revTPSS predicts that Al$_{2}$B$_{5}$N$_{6}$P (R3m) (+1.5% biaxial strain in the (0001) plane) has a density of states within about 0.4 eV of the Fermi energy of 0.030 states/eV per atom. HSEsol+SOC predicts that SrNiGeN (P4/nmm) has a computed band gap of 0.00 eV. MACE-MPA-0+D3(BJ) (machine-learned potential) gives Cs2NaTaSe4 (I-42m) a softest optical mode frequency at q = 0 (negative if unstable) of 30.99 cm^-1. PBEsol predicts that AlN (P4$_{2}$/mnm) (-1.5% uniaxial strain along [110]) has a computed lowest direct bandgap of 3.809 eV. In the lab, AlN (F-43m) shows a smallest direct gap of 5.93 eV (film, spectroscopic ellipsometry).